We ran HSE06 hybrid DFT on rubidium lutetium telluride (RbLuTe2) (P6_3/mmc, #194) and found that its V/N is 36.5 Å³ per atom. When cubic barium metaplumbate is calculated with r2SCAN meta-GGA, the V/N is 15.9 Å³ per atom. In the lab, BaPbO3 (C2/m) shows a volume of 15.47 Å³/atom (diffraction). When palladium silver antimonide (Pd5Ag2Sb) (I4/mmm, #139) is calculated with r2SCAN meta-GGA, the V/N is 16.1 Å³ per atom. When Ta3Nb7 (C2/m) (+1% biaxial strain in the (010) plane) is calculated with DFT (PBEsol), the V/N is 17.7 Å³ per atom. We ran r2SCAN meta-GGA on Na2CaMnP2O8 (P-3m1) and found that its V/N is 11.6 Å³ per atom. When vanadium palladium silicide (VPd4Si5) (P3m1, #156) is calculated with MACE-MPA-0 (machine-learned potential), the V/N is 16.0 Å³ per atom. We ran PET-OMAD-S (machine-learned potential) on intermetallic Sc3RhPd2Ga3 (P-62m, #189) and found that its V/N is 16.5 Å³ per atom. We ran SevenNet-0 (machine-learned potential) on Ba2MgS2Br2 (I4/mmm, #139) (+1.2% biaxial strain in the (001) plane) and found that its V/N is 31.1 Å³ per atom. When manganese gold nitride (Mn3AuN) (P-4m2, #115) (-3% biaxial strain in the (110) plane) is calculated with MACE-MPA-0 (machine-learned potential) (remark: doubtful), the V/N is 12.1 Å³ per atom. When L10 iron platinum (P4/mmm, #123) (at 2 GPa) is calculated with DFT (PBEsol), the V/N is 13.3 Å³ per atom. Measurements on FePt (P4/mmm) at ambient pressure find a volume of 13.80 Å³/atom (diffraction). When K3RhClF5 (Cm, #8) is calculated with HSE06 hybrid DFT, the V/N is 22.5 Å³ per atom. We ran r2SCAN meta-GGA on La2YBiO4Te2 (Amm2) (-2% uniaxial strain along [010]) and found that its V/N is 20.9 Å³ per atom. We ran DFT (PBEsol) on hcp Pd (P63/mmc) and found that its V/N is 14.7 Å³ per atom. Experimentally, Pd (Fm-3m) has a volume of 14.71 Å³/atom (diffraction). When intermetallic Ti2WPt3 (P3m1, #156) is calculated with DFT (PBEsol), the V/N is 15.3 Å³ per atom. We ran HSE06+D3 on xenon (Xe) (Fm-3m, #225) and found that its V/N is 71.6 Å³ per atom. When plutonium dodecaboride (PuB12) (Fm-3m, #225) (+2% uniaxial strain along [001]) is calculated with DFT (PBEsol), the V/N is 7.9 Å³ per atom. We ran PET-OMAD-S (machine-learned potential) on Sb2InSn (P4/mmm, #123) (-1% biaxial strain in the (001) plane) and found that its V/N is 27.3 Å³ per atom. We ran DFT (PBEsol) on chromium bismuth telluride (Cr2BiTe6) (P-31m, #162) (spins alternating (11-20) planes) and found that its V/N is 27.4 Å³ per atom. When PbSnO3 (R-3) (+3% uniaxial strain along [1-100]) is calculated with SevenNet-l3i5 (machine-learned potential), the V/N is 17.1 Å³ per atom. In experiments on unstrained PbSnO3 (Fd-3m), the volume is 15.39 Å³/atom (diffraction). When CaAg5AlGa (Cmcm) is calculated with DFT (PBEsol), the V/N is 17.8 Å³ per atom. When intermetallic Ca2MgAg4In3 (P-4m2, #115) is calculated with DFT-LDA, the V/N is 22.2 Å³ per atom. We ran N12 on NbMn8Ni3 (P3m1) (remark: doubtful) and found that its V/N is 11.3 Å³ per atom. We ran rev-vdW-DF2 on SnTeS4 (P-1, #2) (P-1 order with 50% unlike pairs) and found that its V/N is 24.0 Å³ per atom. When aluminum arsenate (AlAsO4) (C2, #5) is calculated with DFT (PBEsol), the V/N is 15.2 Å³ per atom. Measurements on AlAsO4 (P3121) find a volume of 13.61 Å³/atom (173 K, diffraction).